First-principles data

When C₂Sc₂Ti in #15 is calculated with HSE06 hybrid DFT, the average volume per atom is 14 Å³ per atom. We ran HSE06 hybrid DFT on germanium dioxide in #33 and found that its average volume per atom is 16 Å³ per atom. Experimentally, GeO2 (P42/mnm) has a volume of 9.26 Å³/atom (diffraction). When Si2Ge3C in Imm2 is calculated with HSE06 hybrid DFT, the heat of formation is 0.3 eV/atom. When CdO₈Si₂Zn₃ in #166 is calculated with DFT (PBEsol), the lowest zone-center optical phonon frequency (negative if imaginary) is 71.30 1/cm, the mean high-frequency relative permittivity is 4.136, the average lattice thermal conductivity at 300 K is 3.900 W/m·K, the phonon thermal conductivity perpendicular to the c-axis at 300 K is 4.062 W/m·K, the κL along the c axis at 300 K is 3.576 W/m·K and the isotopically pure lattice thermal conductivity κ_pure at 300 K, averaged over x, y and z is 3.936 W/m·K. We ran WC on GeIn₂O₆Si in #157 and found that its orientationally averaged effective hole mass (harmonic average) is 0.896 m_0. We ran DFT (PBEsol) on Al₂NbTi₂W in #107 and found that its heat of formation is -0.2 eV/atom. When AsISrZn in #166 is calculated with HSE06+D3, the average volume per atom is 30 Å³ per atom. When Au₂Pd₃V in #65 is calculated with optB86b-vdW (remark: not the ground state), the near-Fermi-level density of states (DOS, window half-width ≈ 0.2 eV) is 0.954 states/eV per atom, the spin polarisation of the electronic states near the Fermi level is 49.71 % and the highest spin moment of any atom is 1.491 μB. We ran DFT (PBEsol) on Cu₃LaSi in #99 and found that its calculated band-gap energy is 0.0 eV. When Cs2BaMnBr6 in P-3m1 (on the lattice of Cs2SrMnBr6) is calculated with HSE06 hybrid DFT, the calculated band-gap energy is 4.3 eV. When CuBS2 in I-42d (+1% uniaxial strain along [110]) is calculated with HSE06 hybrid DFT, the calculated band-gap energy is 2.7 eV. Measurements on CuBS2 (I-42d) find an optical gap of 3.61 eV (at an unstated temperature, by diffuse reflectance, on a powder). We ran DFT (PBEsol) on Hf₂InNb₂ in #139 and found that its a-axis length is 3.379 Å, its lattice constant c is 17.25 Å, its mass density is 11.09 g/cc, its average nearest-neighbor distance is 2.904 Å and its mean interatomic distance between indium and its 14 nearest neighbouring atoms is 3.213 Å.